formula  space group  case  functional  room-temperature resistivity [μΩ·cm]  experiment
AgAl  P-3m1  -  GGA-PBEsol  8.0  -
Pd  -  -  GGA-PBEsol  8.3  resistivity 11 μΩ cm (293 K)
AlB2-type YB2  -  -1.2% isotropic strain within the (0001) plane  GGA-PBEsol  12.4  unstrained YB2 (P6/mmm): resistivity 39 μΩ cm (298 K)
B2 TaMo  -  -  GGA-PBEsol  4.2  -
D022 NbPd3  -  +2.4% shear deformation between [001] and [110]  GGA-PBEsol  12.7  -
ZrTaC2  P4/nmm  2 + 2 superlattice  GGA-PBEsol  22.0  -
kotulskite (PdTe)  P63/mmc  under 3 GPa  GGA-PBEsol  20.5  PdTe (NiAs-type hexagonal, P63/mmc) at ambient pressure: resistivity 61.7 μΩ cm (single crystal, 300 K, four-probe resistivity)
CaF2-type PtAl2  -  +1.5% isotropic strain within the (110) plane  GGA-PBEsol  7.0  -
LiAg7  Fm-3m  on the lattice of LiPt7  GGA-PBEsol  1.9  -
Hf2Ge  I4/mcm  -  GGA-PBEsol  21.9  resistivity 40 μΩ cm (polycrystal, 293 K, four-probe)
L10 TiGa  P4/mmm  -  GGA-PBEsol  15.6  -
hcp Y  P63/mmc  at 4.5 GPa  r²SCAN  68.4  Y (P63/mmc) at ambient pressure: resistivity 58.5 μΩ cm (293 K)
Ta3Ru2Ga  P4/mmm  -  GGA-PBEsol  50.7  -
rock-salt LaS  Fm-3m  +1% biaxial strain in the (001) plane  GGA-PBEsol  14.8  unstrained LaS (cubic, Fm-3m): resistivity 25 μΩ cm
B2 TiRu  Pm-3m  -  r²SCAN  5.3  -
CsCl-type PdIn  -  -  r²SCAN  10.5  -